Simulation summary

According to DFT-PBE, InGaAlN3 in P3m1 has a Voigt–Reuss–Hill shear modulus of 81.31 GPa, an E$_{VRH}$ of 207.8 GPa, a single-crystal elastic constant C11 of 280.4 GPa, a single-crystal elastic constant C12 of 93.35 GPa and a single-crystal elastic constant C13 of 78.25 GPa.
According to DFT (r2SCAN), trigonal Au$_8$WSSe$_6$ in P3m1, no. 156 has a near-Fermi-level density of states (DOS, window half-width ≈ 0.4 eV) of 0.691 states/eV per atom.
At the DFT-PBE level, rhombohedral NbW in R$\bar{3}$m, no. 166 shows a ρ of 13.56 g cm⁻³, an average nearest-neighbor distance ⟨d$_{NN}$⟩ of 2.800 Å, an a-axis length of 9.143 Å and a unit cell dimension c of 5.616 Å.
According to DFT-PBE, tetragonal NaBaIn$_2$GaP$_4$ in P$\bar{4}$2m, no. 111 (-4.5% uniaxial strain along [001]) has a mean ε$_{trans}$ of 1.454 %.
At the DFT-PBEsol level, orthorhombic MnFePd$_3$Ni$_3$ in Pmmm, no. 47 (+2.4% uniaxial strain along [010], other dimensions held) shows a calculated electronic band gap of 0.00 eV.
According to DFT-PBE, Co2FeAl in Fm-3m has an average electron speed at the Fermi level of 6.424 10⁵ m/s, a largest local magnetic moment (spin contribution) of 2.741 μ_B, a Drude ħω_p (rms average over x, y and z) of 5.268 eV and a ⟨ρλ⟩ (orientational average) of 13.23 10⁻¹⁶ Ω m². When CoFe0.5Al0.5 (Pm-3m) is measured, the ordered moment is 2.68 μB (film, 10 nm, for Fe, 300 K, XMCD sum rules).
According to DFT-PBE, Co3Mn2S2 in R-3m (-4.5% biaxial strain in the (0001) plane, other dimensions held) has a near-Fermi-level density of states (DOS, window half-width ≈ 0.2 eV) of 0.685 states/eV per atom, a DOS spin polarization near E$_F$ of 67.71 % and a largest local magnetic moment (spin contribution) of 3.337 μ_B.
At the revPBE level, Sn2PbSiO8 in I-4m2 shows a volume of 13.2 Å^3/atom.
According to SevenNet-l3i5 (machine-learned potential), orthorhombic HfSi$_3$O$_8$ in Immm, no. 71 has an incompressibility of 246 GPa.
According to MACE-MPA-0 (machine-learned potential), rhombohedral CsKH$_6$SnO$_6$ in R3, no. 146 (+3% biaxial strain in the (0001) plane) has an elastic strain energy of 0.847 meV/atom and a ⟨σ$_∥$⟩ (tension positive) of 0.390 GPa.
At the PET-OMat-S (machine-learned potential) level, trigonal magnesium tin nitride in P3m1, no. 156 (on the lattice of MgGeN2) shows a Voigt–Reuss–Hill shear modulus of 50.24 GPa, an E$_{VRH}$ of 139.9 GPa, a single-crystal elastic constant C11 of 311.5 GPa, a single-crystal elastic constant C12 of 196.6 GPa, a single-crystal elastic constant C13 of 157.5 GPa and a single-crystal elastic constant C33 of 314.7 GPa.
At the hybrid DFT (HSE06) level, a free-standing 2D crystal of WSnS$_2$Se$_2$ (remark: doubtful: this k-mesh is coarse for a metal) shows a work function Φ of 5.84 eV.
According to PBE+D3(BJ), HfZrS2Se2 in P3m1 (+2.4% biaxial strain in the (0001) plane, other dimensions held) has a m$_h$* (harmonic average over directions) of 0.606 m_0, an elastic strain energy of 11.42 meV/atom and a ⟨σ$_∥$⟩ (tension positive) of 3.317 GPa.
At the DFT-PBE level, tetragonal hafnium dioxide (+1% uniaxial strain along [001]) shows an elastic strain energy of 0.652 meV/atom and an applied uniaxial stress (σ > 0 for tension) of 2.581 GPa.
According to PBE+D3, monoclinic indium(II) selenide (+1.5% uniaxial strain along [010]) has a softest optical mode frequency at q = 0 (negative if unstable) of 49.83 1/cm.
According to PET-OMat-S+D3(BJ) (machine-learned potential), monoclinic nickel thiophosphate in C2/m, no. 12 (+3% biaxial strain in the (001) plane, other dimensions held) has an elastic strain energy of 16.03 meV/atom and a ⟨σ$_∥$⟩ (tension positive) of 4.666 GPa.
According to DFT (LDA), trigonal Ge$_2$Bi$_2$Te$_5$ (-0.5% biaxial strain in the (0001) plane) has an elastic strain energy of 0.405 meV/atom and a ⟨σ$_∥$⟩ (tension positive) of -0.423 GPa.
At the PBEsol+D3 level, rhombohedral CdZnSe$_2$ in R3m, no. 160 shows a volume of 25.1 Å^3/atom.
According to DFT-PBEsol, rhombohedral CdPbSSe in R3m, no. 160 has a ρ of 7.487 g cm⁻³, an average nearest-neighbor distance ⟨d$_{NN}$⟩ of 2.815 Å, an a-axis length of 4.076 Å, a unit cell dimension c of 19.92 Å and a mean distance d$_{avg}$ of the 6 nearest atoms from the Cd site of 2.784 Å.
According to DFT-PBEsol, CoNi2Cu2 in R3m (+0.75% biaxial strain in the (0001) plane) has a calculated electronic band gap of 0.00 eV.
At the DFT-PBE level, rhombohedral Sn$_6$Ge$_3$Si in R3m, no. 160 shows a ΔH$_f$ of 0.10 eV/atom.
According to DFT (r2SCAN), Cu2FeSSe2 in P3m1 (+2% uniaxial strain along [11-20]) has a near-Fermi-level density of states (DOS, window half-width ≈ 0.4 eV) of 0.444 states/eV per atom, a DOS spin polarization near E$_F$ of -14.28 % and a largest local magnetic moment (spin contribution) of 3.021 μ_B.
At the DFT-PBEsol level, monoclinic ZrNbSi$_4$ in P2/c, no. 13 shows a ρ of 5.381 g cm⁻³, an average nearest-neighbor distance ⟨d$_{NN}$⟩ of 2.570 Å, an a-axis length of 4.897 Å, a unit-cell parameter b of 8.751 Å, a unit cell dimension c of 4.901 Å and a ∠(a, c) of the conventional cell of 119.4 degrees.
According to DFT-PBE, rhombohedral TiNbCN in R3m, no. 160 has an a-axis length of 3.088 Å, a unit cell dimension c of 15.24 Å, a ρ of 6.599 g cm⁻³, an average nearest-neighbor distance ⟨d$_{NN}$⟩ of 2.165 Å, a shortest bond length from Nb to its first coordination sphere of 2.194 Å and a d$_{max}$ from Nb to its first coordination shell of 2.234 Å.
According to DFT-PBEsol, orthorhombic TiSnS$_4$ in Imma, no. 74 (at 3 GPa) has a calculated electronic band gap of 0.00 eV.
According to DFT-PBEsol, tetragonal SrIn$_2$Ag in P4/mmm, no. 123 has a near-Fermi-level density of states (DOS, window half-width ≈ 0.2 eV) of 0.360 states/eV per atom, an average electron speed at the Fermi level of 6.960 10⁵ m/s, a Voigt–Reuss–Hill shear modulus of 19.84 GPa, an E$_{VRH}$ of 52.16 GPa, a single-crystal elastic constant C11 of 57.83 GPa and a single-crystal elastic constant C12 of 33.07 GPa.
At the DFT (LDA) level, a free-standing 2D crystal of Hf$_4$ZrS$_{10}$ (+3% uniaxial strain in its plane, at right angles to a shortest lattice vector) shows an IP of 6.42 eV.
At the EAM (force field) level, orthorhombic Fe$_7$Pt in Cmmm, no. 65 shows a volume of 11.5 Å^3/atom.
According to PET-OMat-S (machine-learned potential), NbSiC2 in P63mc has a Voigt–Reuss–Hill shear modulus of 82.73 GPa, an E$_{VRH}$ of 216.1 GPa, a single-crystal elastic constant C11 of 323.5 GPa, a single-crystal elastic constant C12 of 113.0 GPa, a single-crystal elastic constant C13 of 109.2 GPa and a single-crystal elastic constant C33 of 361.9 GPa.
According to DFT (LDA), trigonal InGa$_7$Se$_7$S in P3m1, no. 156 has an average electron effective mass of 0.11 m_0.
According to rev-vdW-DF2, orthorhombic PbSnSSe in Amm2, no. 38 (+0.8% uniaxial strain along [100]) has a d$_{max}$ from Se to its first coordination shell of 3.019 Å and a mean ε$_{trans}$ of -0.283 %.
According to DFT-PBEsol, cubic BaHg in Pm$\bar{3}$m, no. 221 has a near-Fermi-level density of states (DOS, window half-width ≈ 0.2 eV) of 0.677 states/eV per atom, an average electron speed at the Fermi level of 6.878 10⁵ m/s, a Drude ħω_p (rms average over x, y and z) of 5.094 eV and a ⟨ρλ⟩ (orientational average) of 13.97 10⁻¹⁶ Ω m².